DFT results

| compound | space group | theory | result | lab value |
|---|---|---|---|---|
| α-IrLi$_{2}$O$_{3}$ | - | r²SCAN | formation energy from the elements -1.6 eV per atom | - |
| B1 NbC | - | vdW-DF3-opt2 | lattice constant a 4.470 Å | a = 4.47 Å (298 K) |
| CoS2 | Pa-3 | vdW-DF-cx | magnetization M 0.3 μB/atom | saturation moment per atom = 0.28 μB (ground state) |
| tetragonal La$_{10}$OSe$_{14}$ | I4$_{1}$/acd, No. 142 | revTPSS | V/N 27 Å³/atom | volume = 26.52 Å³/atom (153 K, diffraction) |